PET-MAD-S 1.6 (machine-learned potential) predicts that TiSi2 (No. 225) (remark: without LO-TO splitting) has a highest optical phonon frequency at Γ of 294 cm^-1.

r²SCAN predicts that Mg2HgZnSe4 (P4mm) (remark: without LO-TO splitting) has a highest optical phonon frequency at Γ of 265 cm^-1.

PET-OMat-S (machine-learned potential) gives GeSiO4 (No. 65) (remark: without LO-TO splitting) a highest optical phonon frequency at Γ of 839 cm^-1.

revPBE gives CaAg2O2 (No. 15) (remark: without LO-TO splitting) a highest optical phonon frequency at Γ of 495 cm^-1.

MACE-MPA-0 (machine-learned potential) gives CaZrSb2 (R-3m) (remark: without LO-TO splitting) a highest optical phonon frequency at Γ of 184 cm^-1.

PBE+D3(BJ) gives GaInS2 (No. 164) (+1.5% biaxial strain in the (0001) plane, other dimensions held) (remark: without LO-TO splitting) a highest optical phonon frequency at Γ of 313 cm^-1.

In the lab, unstrained C (diamond, Fd-3m) shows a highest zone-centre phonon of 1332 cm⁻¹ (single crystal, Raman). PBE gives cubic diamond (C) (-0.5% biaxial strain in the (001) plane) (remark: without LO-TO splitting) a highest optical phonon frequency at Γ of 1304 cm^-1.

Experiment gives Cu3N (cubic anti-ReO3, Pm-3m) a highest zone-centre phonon of 629.1 cm⁻¹ (film, FTIR reflectivity and transmissivity). AM05 gives anti-ReO3 Cu3N (-3.6% uniaxial strain along [001]) (remark: without LO-TO splitting) a highest optical phonon frequency at Γ of 831 cm^-1.

CHGNet 0.3.0+D3(BJ) (machine-learned potential) predicts that SnHfO4 (No. 65) (remark: without LO-TO splitting) has a highest optical phonon frequency at Γ of 709 cm^-1.

As measured, WSi2 (I4/mmm) has a highest zone-centre phonon of 450 cm⁻¹ (film, Raman scattering). PBEsol gives hexagonal WSi2 (+2% biaxial strain in the (11-20) plane) (remark: without LO-TO splitting) a highest optical phonon frequency at Γ of 407 cm^-1.

In the lab, Si0.5Ge0.5 (diamond-type random alloy, Fd-3m) shows a highest zone-centre phonon of 490 cm⁻¹ (film, 300 K, Raman scattering). PET-OMAD-S (machine-learned potential) predicts that SiGe (Imm2) (-2.25% biaxial strain in the (100) plane, other dimensions held) (remark: without LO-TO splitting) has a highest optical phonon frequency at Γ of 506 cm^-1.

PBEsol predicts that ZnCdO2 (No. 160) (+2% biaxial strain in the (0001) plane) (remark: without LO-TO splitting) has a highest optical phonon frequency at Γ of 543 cm^-1.

PBEsol gives rock-salt ZrN (Fm-3m) (remark: without LO-TO splitting) a highest optical phonon frequency at Γ of 501 cm^-1.

SevenNet-l3i5+D3(BJ) (machine-learned potential) predicts that TiSnMg2O6 (No. 25) (remark: without LO-TO splitting) has a highest optical phonon frequency at Γ of 814 cm^-1.

PET-OMat-S (machine-learned potential) predicts that CrMoO6 (Pmm2) (remark: without LO-TO splitting) has a highest optical phonon frequency at Γ of 1013 cm^-1.

PBEsol gives AlOs2Ta (No. 225) (on the lattice of VOs2Al) (remark: without LO-TO splitting) a highest optical phonon frequency at Γ of 369 cm^-1.